Simulation summary

orthorhombic FeLaO₃ (Pnma, orthorhombic); r²SCAN+D3; E_form -2.83 eV atom⁻¹ [observed: formation enthalpy = -1374 kJ/mol (298 K)]
HoMnO₃ (P6₃cm, hexagonal); vdW-DF-cx; E_form -2.81 eV atom⁻¹
BiO₈Se₂V (P2₁/c, monoclinic); r²SCAN; E_form -1.44 eV atom⁻¹
B2 AgSc (Pm3̄m, cubic); PBEsol; E_form -0.31 eV atom⁻¹ [observed: formation enthalpy = -52.5 kJ/mol]
BNaO₂ (R3̄c, rhombohedral); optB88-vdW; E_form -2.46 eV atom⁻¹ [observed: formation enthalpy = -975.7 kJ/mol (298 K)]
B2 RuTi (Pm3̄m, cubic); r²SCAN; E_form -0.84 eV atom⁻¹ [observed: formation enthalpy = -154 kJ/mol (calorimetry)]
CsCl-type AuCs; RPBE; E_form -0.41 eV atom⁻¹
Nb₂S₁₁Tl₄ (P1̄, triclinic); MS2; E_form -0.58 eV atom⁻¹
chalcostibite CuSbS2 (Pnma); RPBE; E_form -0.20 eV atom⁻¹ [observed: formation enthalpy = -126.9 kJ/mol (powder, 298 K, EMF with a Cu+ solid electrolyte)]
AlB2-type B₂Lu; RPBE; E_form -0.66 eV atom⁻¹
sulvanite-type Cu₃NbS₄; RPBE; E_form -0.60 eV atom⁻¹
B₈Cd₁₂Ge₁₇O₅₈ (P4̄, tetragonal); optB86b-vdW; E_form -1.83 eV atom⁻¹
antifluorite K₂Se (Fm3̄m, cubic); r²SCAN+D4; E_form -1.28 eV atom⁻¹ [observed: formation enthalpy = -395 kJ/mol, or -1.36 eV/atom (298 K)]
CdI2-type CoI₂; BEEF-vdW; E_form -0.04 eV atom⁻¹ [observed: formation enthalpy = -88.7 kJ/mol (298 K)]
Heusler Co2TiSn (Fm-3m); LAK; E_form -0.21 eV atom⁻¹ [observed: formation enthalpy = -154 kJ/mol (powder, 298 K, high-temperature direct synthesis calorimetry)]
YCu2 (Imma); revTPSS; E_form -0.21 eV atom⁻¹
Ge₃Sc₅ (P6₃/mcm, hexagonal); r²SCAN; E_form -0.92 eV atom⁻¹
Heusler Ru₂SiTi; PET-OMat (a learned potential that was trained on PBE), at its own relaxed structure and not DFT's; E_form -0.87 eV atom⁻¹
CdCeCsSe₃ (Cmcm, orthorhombic); vdW-DF2; E_form -1.47 eV atom⁻¹
CaO₃Sn (Pnma, orthorhombic); r²SCAN+D3; E_form -2.57 eV atom⁻¹
tongbaite (C₂Cr₃); LDA; E_form -0.23 eV atom⁻¹ [observed: formation enthalpy = -87.8 kJ/mol (orthorhombic, 298 K)]
GeS₃Sn (P2₁/c, monoclinic); vdW-DF3-opt2; E_form -0.43 eV atom⁻¹
EuGeK₂Se₅ (P2₁/c, monoclinic); AM05; E_form -1.03 eV atom⁻¹
A15 IrV₃; vdW-DF3-opt2; E_form -0.50 eV atom⁻¹